{"formula": "InAlNSb", "sg": "P3m1", "xc": "DFT (PBEsol)", "lattice constant a [Å]": 3.877, "lattice constant c [Å]": 6.566, "density [g/cm³]": 5.393, "mean distance to the nearest neighbour [Å]": 2.157, "mean distance from N to its nearest neighbour [Å]": 1.863}
{"formula": "Y2MnNiO6", "sg": "P-6m2", "case": "1 + 1 superlattice", "xc": "DFT (r2SCAN)", "theoretical band gap [eV]": 0.00, "measured": "Y2MnNiO6 (P21/c): optical gap 1.68 eV (assuming direct allowed transitions, at an unstated temperature, from a Tauc plot of absorption, on a polycrystal with some impurity phases)"}
{"formula": "Ge2S3Se", "sg": "P3m1", "xc": "PET-MAD-S 1.6+D3(BJ) (machine-learned potential)", "formation energy [eV per atom]": -0.32}
{"formula": "SiSSe", "case": "atomically thin sheet, two monolayers stacked with a 180° twist, selenium above silicon", "xc": "LDA+SOC", "remark": "doubtful", "electron affinity [eV]": 5.82}
{"formula": "NbWAl10", "sg": "P321", "case": "2 + 2 superlattice", "xc": "WC", "remark": "doubtful", "density of states within about 0.4 eV of the Fermi level [states/eV per atom]": 0.309}
{"formula": "TiSe2", "case": "atomically thin sheet, two monolayers stacked with a 180° twist, selenium above titanium", "xc": "DFT (LDA)", "density of states within about 0.2 eV of the Fermi level [states/eV per atom]": 0.310}
{"formula": "SrMgZnN2", "sg": "P2/c", "case": "2:2 superlattice", "xc": "HSE06@PBE", "theoretical band gap [eV]": 2.19}
{"formula": "ZnCdSe2", "sg": "P3m1", "xc": "MACE-MPA-0+D3(BJ) (machine-learned potential)", "formation energy [eV per atom]": -0.61}
{"formula": "ZnCdO2", "sg": "Cm", "xc": "DFT (PBE)", "mean distance from Zn to its 4 nearest neighbours [Å]": 2.028}
{"formula": "Ge4S2TeSe", "sg": "Pm", "case": "3 + 3 superlattice", "xc": "DFT (LDA)", "remark": "doubtful: it includes the strain energy of another functional's geometry", "formation energy [eV per atom]": -0.33}
{"formula": "NaCuIn2I8", "sg": "P3m1", "case": "1:1 superlattice", "xc": "HSEsol", "largest spin moment on one atom [μB]": 0.180}
{"formula": "NaLiAs2Se4", "sg": "Cm", "case": "1:1 superlattice", "xc": "HSE06@PBE", "theoretical band gap [eV]": 0.90}
{"formula": "In2AlGaSb4", "sg": "Pm", "case": "1:1 superlattice", "xc": "PET-OMAD-S (machine-learned potential)", "bulk modulus [GPa]": 45}
{"formula": "Co6NiPd", "sg": "Pmn21", "case": "2 + 2 superlattice", "xc": "DFT (PBEsol)", "net magnetic moment [μB per atom]": 1.38}
{"formula": "FePdNiPt", "sg": "P4/mmm", "case": "1:1 superlattice", "xc": "DFT (LDA)", "density of states within about 0.4 eV of the Fermi level [states/eV per atom]": 1.121, "spin polarisation near the Fermi level [%]": -53.44, "largest spin moment on one atom [μB]": 2.981}
{"formula": "PtO2", "case": "atomically thin sheet, bilayer, parallel stacking, O over O", "xc": "PBE+D3(BJ)", "ionization potential [eV]": 6.93}
{"formula": "FeCoNi", "sg": "P3m1", "xc": "DFT (r2SCAN)", "remark": "doubtful: it includes the strain energy of another functional's geometry", "formation energy [eV per atom]": 0.02}
{"formula": "PtPdTe2S2", "sg": "Pm", "xc": "optB88-vdW", "density of states within about 0.4 eV of the Fermi level [states/eV per atom]": 0.300}
{"formula": "PbSnSeTe", "sg": "R3m", "xc": "DFT (LDA)", "remark": "doubtful: it includes the strain energy of another functional's geometry", "formation energy [eV per atom]": -0.35}
{"formula": "CaPbCl4", "sg": "R-3m", "case": "1:1 superlattice", "xc": "DFT (PBEsol)", "formation energy [eV per atom]": -1.80}
{"formula": "Cs2HgPbF6", "sg": "P4/mmm", "case": "1 + 1 superlattice", "xc": "DFT (PBE)", "bulk modulus [GPa]": 43}
{"formula": "InGaTe2", "case": "atomically thin sheet", "xc": "PBE+D4", "remark": "doubtful: it includes the strain energy of another functional's geometry", "formation energy [eV per atom]": -0.18}
{"formula": "Zr2PdPtSi4", "sg": "Pm", "case": "2:2 superlattice", "xc": "DFT (PBEsol)", "mean distance from Pt to its 7 nearest neighbours [Å]": 2.558, "mean distance from Pd to its 7 nearest neighbours [Å]": 2.573}
{"formula": "AgPt", "sg": "P3m1", "case": "2:2 superlattice", "xc": "DFT (PBE)", "volume [Å³ per atom]": 16.4}
{"formula": "Bi2SeTe2", "case": "sheet, two layers, turned 180°, Te over Se", "xc": "revPBE+D3(BJ)", "remark": "doubtful", "electron affinity [eV]": 4.90}
{"formula": "K2TlInO2Se2", "sg": "Pmm2", "case": "1:1 superlattice", "xc": "LAK", "density of states within about 0.4 eV of the Fermi level [states/eV per atom]": 0.143}
{"formula": "LaGe2", "sg": "P6/mmm", "xc": "PW91", "theoretical band gap [eV]": 0.00, "measured": "LaGe2 (phase not stated): band gap 0 eV (a metal, no gap)"}
{"formula": "TiPtSi2", "sg": "Pmn2_1", "xc": "LAK", "density of states within about 0.4 eV of the Fermi level [states/eV per atom]": 0.343}
{"formula": "MoS2", "case": "atomically thin sheet, two monolayers stacked with a 180° twist, sulfur over hollow sites", "xc": "PBE+D3(BJ)", "binding energy of the two layers [J/m²]": 0.468}
{"formula": "SnGeSSe", "sg": "Pm", "xc": "rev-vdW-DF2", "volume [Å³ per atom]": 24.1}
{"formula": "TaNb5C3N3", "sg": "P31m", "case": "1:1 superlattice", "xc": "SevenNet-0 (machine-learned potential)", "formation energy [eV per atom]": -0.77}
{"formula": "ScTaRuFe", "sg": "P4mm", "xc": "DFT (PBEsol)", "theoretical band gap [eV]": 0.00}